Computed values

Measurements on MgGeN2 (Pna21) find a band gap of 4.28 eV (film, optical transmittance). According to HSE06@PBE, orthorhombic MgGeN2 (Pna21) (-2.25% biaxial strain in the (001) plane) has a theoretical VBM–CBM gap of 4.10 eV. At the AM05 level, W3Mo (P2/m) (-2.4% biaxial strain in the (100) plane) shows a theoretical VBM–CBM gap of 0.00 eV.